Calculated properties

We ran DD-r2SCANH on potassium beryllium vanadium oxide (KBeVO$_{4}$) [No. 82] and found that its calculated band gap is 6.92 eV.

We ran DFT (r2SCAN) on KSr$_{15}$Ir$_{8}$Ta$_{8}$O$_{48}$ [No. 1] and found that its net magnetization is 0.00 Bohr magnetons per atom.

When nickel tantalum oxide (Ni$_{5}$Ta$_{3}$O$_{12}$) [No. 161] is calculated with DFT (r2SCAN), the formation energy per atom is -2.06 eV atom⁻¹.

When yttrium nickel oxide (Y$_{2}$Ni$_{2}$O$_{7}$) [No. 227] is calculated with r2SCAN+U+rVV10, the V/N is 10.7 Å³ per atom.

We ran DFT (r2SCAN) on La$_{2}$Ni$_{2}$Ga intermetallic [No. 71] and found that its calculated band gap is 0.00 eV.

We ran r2SCANh on Y11Ga20AsO48 [P1] and found that its calculated band gap is 4.46 eV.

We ran DFT (r2SCAN) on Mg3Co2F12 [P-421m] and found that its V/N is 11.4 Å³ per atom.

We ran DFT (r2SCAN) on Co$_{2}$Ni$_{6}$Be$_{3}$ZnSi$_{4}$ [No. 216] and found that its bulk modulus B$_{0}$ is 210 GPa.

When Dy$_{14}$In$_{2}$O$_{23}$(O$_{2}$) [No. 1] is calculated with DFT (r2SCAN), the V/N is 14.5 Å³ per atom.

When thallium indium phosphide (TlInP$_{2}$) [No. 115] is calculated with r2SCAN+rVV10, the V/N is 26.3 Å³ per atom.

We ran r2SCAN+D4 on Sb$_{2}$As$_{2}$OSe$_{2}$S$_{3}$ [No. 4] and found that its bulk modulus B$_{0}$ is 18 GPa.

We ran DFT (r2SCAN) on MnFe$_{3}$PTe$_{2}$Cl$_{2}$ [No. 7] (remark: the magnetic order is undecided) and found that its largest atomic magnetic moment is 4.45 μB, its μ_0M_s is 0.00 T and its E(lowest non-FM order) − E(FM) is -33 meV per magnetic atom.

We ran r2SCANh on lithium magnesium hafnium nitride (Li$_{2}$MgHf$_{2}$N$_{4}$) [No. 166] and found that its formation energy per atom is -1.51 eV atom⁻¹.

We ran DFT (r2SCAN) on yttrium technetium boride (YTc$_{3}$B$_{2}$) [No. 191] and found that its net magnetization is 0.00 Bohr magnetons per atom.

When vaterite-type YBO$_{3}$ [No. 15] is calculated with an estimate of Ce³⁺'s light (PBEsol ΔSCF and a learned potential's force constants), the estimated Ce³⁺ Stokes shift is 0.10 eV and the predicted full width at half maximum of each of the two Ce³⁺ emission sub-bands at 300 K is 133 meV.

We ran DFT (r2SCAN) on Ti2ReCoNiGa [P3m1] and found that its largest atomic magnetic moment is 1.22 μB, its μ_0M_s is 0.16 T, its magnitude of the spin polarisation of the Fermi-level density of states is 50 % and its E(lowest non-FM order) − E(FM) is 32 meV per magnetic atom.